First-principles data

At the r2SCAN with independent particles and HSE06's gap level, chalcopyrite magnesium silicon phosphide (gap: HSE06, wavelength: 589, thickness: 500) shows a difference in optical absorption threshold between polarizations of 0.30 eV, an optical absorption coefficient α at 589 nm of 0.00 per μm, a photovoltaic efficiency limit for an absorber thickness of 500 nm of 4.8 % and an IPA optical dielectric constant of 7.66. As measured, it has an electronic permittivity of 7.622 (single crystal, along c, ellipsometry).
According to r2SCAN+rVV10 with independent particles and HSE06's gap, La₂N₂S (space group C2/c) (gap: HSE06, wavelength: 589, thickness: 500) has a difference in optical absorption threshold between polarizations of 0.96 eV, an optical absorption coefficient α at 589 nm of 1.28 per μm, a photovoltaic efficiency limit for an absorber thickness of 500 nm of 23.7 % and an IPA optical dielectric constant of 8.03.
At the r2SCAN+U with independent particles and HSE06's gap level, pyrophanite (MnTiO3) (space group R-3) (gap: HSE06, wavelength: 589, thickness: 500) shows a difference in optical absorption threshold between polarizations of 0.00 eV, an optical absorption coefficient α at 589 nm of 0.00 per μm, a photovoltaic efficiency limit for an absorber thickness of 500 nm of 0.7 %, an IPA optical dielectric constant of 5.05 and a V-number of 15.0.
At the r2SCAN with independent particles and HSE06's gap level, CaPtF6 (space group R-3) (gap: HSE06, wavelength: 589, thickness: 500) shows a difference in optical absorption threshold between polarizations of 0.07 eV, an optical absorption coefficient α at 589 nm of 0.00 per μm, a photovoltaic efficiency limit for an absorber thickness of 500 nm of 0.0 %, an IPA optical dielectric constant of 2.50 and a V-number of 50.7.
At the r2SCAN with independent particles and HSE06's gap level, strontium indate (space group Pnma) (gap: HSE06, wavelength: 589, thickness: 500) shows a difference in optical absorption threshold between polarizations of 0.26 eV, an optical absorption coefficient α at 589 nm of 0.00 per μm, a photovoltaic efficiency limit for an absorber thickness of 500 nm of 0.4 %, an IPA optical dielectric constant of 3.90 and a V-number of 29.0.
According to r2SCAN with independent particles and HSE06's gap, m-zirconium oxide (gap: HSE06, wavelength: 589, thickness: 500) has a difference in optical absorption threshold between polarizations of 0.56 eV, an optical absorption coefficient α at 589 nm of 0.00 per μm, a photovoltaic efficiency limit for an absorber thickness of 500 nm of 0.0 %, an IPA optical dielectric constant of 4.47 and a V-number of 39.4. As measured, ZrO2 (phase not stated) has an electronic permittivity of 4.8 (from refractive index squared).
At the r2SCAN with independent particles and HSE06's gap level, chalcopyrite AIS (space group I4̄2d) (gap: HSE06, wavelength: 589, thickness: 500) shows a difference in optical absorption threshold between polarizations of 0.18 eV, an optical absorption coefficient α at 589 nm of 5.75 per μm, a photovoltaic efficiency limit for an absorber thickness of 500 nm of 29.0 % and an IPA optical dielectric constant of 6.09.
At the r2SCAN with independent particles and HSE06's gap level, CdBeS2 (space group Pna21) (gap: HSE06, wavelength: 589, thickness: 500) shows a difference in optical absorption threshold between polarizations of 0.10 eV, an optical absorption coefficient α at 589 nm of 0.00 per μm, a photovoltaic efficiency limit for an absorber thickness of 500 nm of 0.7 %, an IPA optical dielectric constant of 5.24 and a V-number of 19.9.
At the r2SCAN+rVV10 with independent particles and HSE06's gap level, barite-type barium selenate (gap: HSE06, wavelength: 589, thickness: 500) shows a difference in optical absorption threshold between polarizations of 0.22 eV, an optical absorption coefficient α at 589 nm of 0.00 per μm, a photovoltaic efficiency limit for an absorber thickness of 500 nm of 0.0 %, an IPA optical dielectric constant of 3.06 and a V-number of 59.1.
At the r2SCAN with independent particles and HSE06's gap level, silver selenate (space group Fddd) (gap: HSE06, wavelength: 589, thickness: 500) shows a difference in optical absorption threshold between polarizations of 0.09 eV, an optical absorption coefficient α at 589 nm of 0.00 per μm, a photovoltaic efficiency limit for an absorber thickness of 500 nm of 6.8 % and an IPA optical dielectric constant of 3.71.
At the r2SCAN with independent particles and HSE06's gap level, Al₇Ge₈SbO₂₈ (space group P1) (gap: HSE06, wavelength: 589, thickness: 500) shows a difference in optical absorption threshold between polarizations of 0.05 eV, an optical absorption coefficient α at 589 nm of 0.00 per μm, a photovoltaic efficiency limit for an absorber thickness of 500 nm of 0.0 %, an IPA optical dielectric constant of 3.06 and a V-number of 45.1.
According to r2SCAN with independent particles and G0W0's gap, orthorhombic CaTiO3 (space group Pnma) (gap: G0W0, wavelength: 589, thickness: 500) has a difference in optical absorption threshold between polarizations of 0.01 eV, an optical absorption coefficient α at 589 nm of 0.00 per μm, a photovoltaic efficiency limit for an absorber thickness of 500 nm of 0.0 %, an IPA optical dielectric constant of 4.82 and a V-number of 22.0. In experiments on CaTiO3 (Pnma), the electronic permittivity is 6 (square of refractive index).
At the r2SCAN with independent particles and HSE06's gap level, chalcopyrite BeSnAs₂ (space group I4̄2d) (gap: HSE06, wavelength: 589, thickness: 500) shows a difference in optical absorption threshold between polarizations of 0.12 eV, an optical absorption coefficient α at 589 nm of 2.18 per μm, a photovoltaic efficiency limit for an absorber thickness of 500 nm of 13.3 % and an IPA optical dielectric constant of 10.80.
According to r2SCAN+U with independent particles and HSE06's gap, Y3VO6 (space group Cmc21) (gap: HSE06, wavelength: 589, thickness: 500) has a difference in optical absorption threshold between polarizations of 0.02 eV, an optical absorption coefficient α at 589 nm of 0.00 per μm, a photovoltaic efficiency limit for an absorber thickness of 500 nm of 3.2 %, an IPA optical dielectric constant of 3.85 and a V-number of 26.0.